According to r²SCAN, ScPd5H4 (Cmmm) has a cell volume per atom of 10.3 A^3/atom.
According to r²SCAN, Pd$_{2}$CuHg (I4/mmm) has a cell volume per atom of 15.4 A^3/atom.
At the PBEsol level, LiPtH$_{2}$ (R$\bar{3}$m) shows a cell volume per atom of 8.4 A^3/atom.
According to r²SCAN, K3Cu4Se4 (C2/m) has a cell volume per atom of 23.5 A^3/atom.
According to LDA, LiSrSb (P$\bar{6}$2m) has a cell volume per atom of 26.3 A^3/atom. Measurements on LiSrSb (Pnma) find a volume of 27.29 Å³/atom (diffraction).
According to r2SCAN+rVV10, Al4Si4C7 (R-3m) has a cell volume per atom of 10.8 A^3/atom.
At the r2SCAN+D4 level, AlSCl$_{7}$ (R3m) shows a cell volume per atom of 30.3 A^3/atom.
At the r²SCAN level, KCO$_{3}$ (P$\bar{1}$) shows a cell volume per atom of 15.5 A^3/atom. When KCO3 (P21/c) is measured, the volume is 15.44 Å³/atom (diffraction).
According to r2SCAN+rVV10, Na$_{2}$AgBi (P4/mmm) has a cell volume per atom of 24.6 A^3/atom.
At the r2SCAN+rVV10 level, LaPaN$_{2}$Se (P4mm) shows a cell volume per atom of 21.8 A^3/atom.
At the HSE06 level, SnGe$_{2}$O$_{6}$ (P312) shows a cell volume per atom of 9.9 A^3/atom.
At the r²SCAN level, Re$_{2}$RuB (Cmc2$_{1}$) shows a cell volume per atom of 12.1 A^3/atom.
According to HSE06, BiCd2O2(AsO4) (Cmc21) has a cell volume per atom of 14.6 A^3/atom.
According to rev-vdW-DF2, MoBr$_{2}$F$_{2}$ (Cmmm) has a cell volume per atom of 20.9 A^3/atom.
At the r²SCAN level, CdWN$_{2}$ (P6$_{3}$/mmc) shows a cell volume per atom of 11.3 A^3/atom.
According to r²SCAN, BaAu$_{2}$Si$_{2}$ (I4/mmm) has a cell volume per atom of 21.3 A^3/atom.
At the r²SCAN level, U$_{2}$OsC$_{2}$ (I4/mmm) shows a cell volume per atom of 15.0 A^3/atom.
According to r²SCAN, La$_{2}$Cu (C2/m) has a cell volume per atom of 29.1 A^3/atom.
According to r²SCAN, MgNiB (Pnma) has a cell volume per atom of 11.1 A^3/atom.
According to r²SCAN, Ti$_{6}$IrPb (Pm$\bar{3}$) has a cell volume per atom of 16.9 A^3/atom.
According to r²SCAN, Re$_{2}$Al (I4/mmm) has a cell volume per atom of 14.2 A^3/atom.
According to r2SCAN+rVV10, Y$_{2}$WO$_{6}$ (P2$_{1}$2$_{1}$2$_{1}$) has a cell volume per atom of 12.9 A^3/atom. Experimentally, Y2WO6 (P212121) has a volume of 12.98 Å³/atom (diffraction).
According to r2SCAN+D4, CuHS (Pmn2$_{1}$) has a cell volume per atom of 14.3 A^3/atom.
According to r2SCAN+rVV10, CdInGaS$_{4}$ (R3m) has a cell volume per atom of 23.0 A^3/atom. In experiments on CdInGaS4 (P3m1), the volume is 24.13 Å³/atom (diffraction).
According to r²SCAN, NaZnSi (P4/nmm) has a cell volume per atom of 19.6 A^3/atom.
According to r²SCAN, NiGeS (Pmn2$_{1}$) has a cell volume per atom of 15.2 A^3/atom.
At the r2SCAN+rVV10 level, CdMnSe$_{2}$ (P$\bar{4}$m2) shows a cell volume per atom of 26.4 A^3/atom.
At the r2SCAN+rVV10 level, Li$_{4}$Zn$_{5}$Si$_{3}$ (P$\bar{6}$m2) shows a cell volume per atom of 14.7 A^3/atom.
At the HSE06 level, MgTiN2 (Pmmn) shows a cell volume per atom of 12.0 A^3/atom.
At the r²SCAN level, Cs$_{2}$TlAgF$_{6}$ (Fm$\bar{3}$m) shows a cell volume per atom of 19.2 A^3/atom.
According to rev-vdW-DF2, SiHCl (P21/m) has a cell volume per atom of 20.4 A^3/atom.
At the r²SCAN level, B2 HoZn shows a cell volume per atom of 22.0 A^3/atom. Experiment gives it a volume of 22.33 Å³/atom (diffraction).